DFT results

- Sr₄Te₃ (space group R3̄m), P = 0.5 GPa: r²SCAN-L volume 40.3 Å³ per atom
- TaPd₂ (space group Immm), (100)-plane biaxial strain: -2.25%: SevenNet-l3i5 (machine-learned potential) volume 15.9 Å³ per atom; vs experiment: unstrained TaPd2 (Immm): volume 15.36 Å³/atom (diffraction)
- YZn₂Ge (space group P4/mmm), (001)-plane biaxial strain: +0.8%: SCAN+rVV10 volume 18.4 Å³ per atom
- Mo₂VSi₆ (space group C222): PET-OMat-S (machine-learned potential) volume 13.3 Å³ per atom
- YZr₂N₃ (space group I4/mmm), (001)-plane biaxial strain: -0.5%: r²SCAN volume 12.7 Å³ per atom
- CsPbI₃ (cesium lead triiodide) (space group R3̄c): PBEsol volume 47.2 Å³ per atom; vs experiment: CsPbI3 (Pnma): volume 47.46 Å³/atom (295 K, diffraction)
- Na₃CuCl₄ (space group I4̄2m): mBEEF volume 26.2 Å³ per atom
- CS14 (space group R-3m): SevenNet-0+D3(BJ) (machine-learned potential) volume 25.3 Å³ per atom; vs experiment: volume 25.30 Å³/atom (diffraction)
- YScV₂O₈ (space group I4̄): LDA+U volume 10.7 Å³ per atom
- γ-TiCu, (100)-plane biaxial strain: -1.2%: optB88-vdW volume 14.2 Å³ per atom; vs experiment: unstrained TiCu (P4/nmm): volume 14.22 Å³/atom (diffraction)
- LiCdInSe₃ (space group Cm), (001)-plane biaxial strain: +2.4%: r²SCAN volume 27.6 Å³ per atom
- ScPtCo₄ (space group F4̄3m): r²SCAN volume 12.9 Å³ per atom
- AlGe₂Sb (space group I4̄2d): LDA volume 25.5 Å³ per atom
- AgInGa₄TeS₃Se₄ (space group Cm): HSE06 volume 25.7 Å³ per atom
- Mo2GeSi3 (space group C2): MACE-MPA-0 (machine-learned potential) volume 13.9 Å³ per atom
- Al₂SeSCl₂ (space group P1̄): r²SCAN+D3(BJ) volume 25.0 Å³ per atom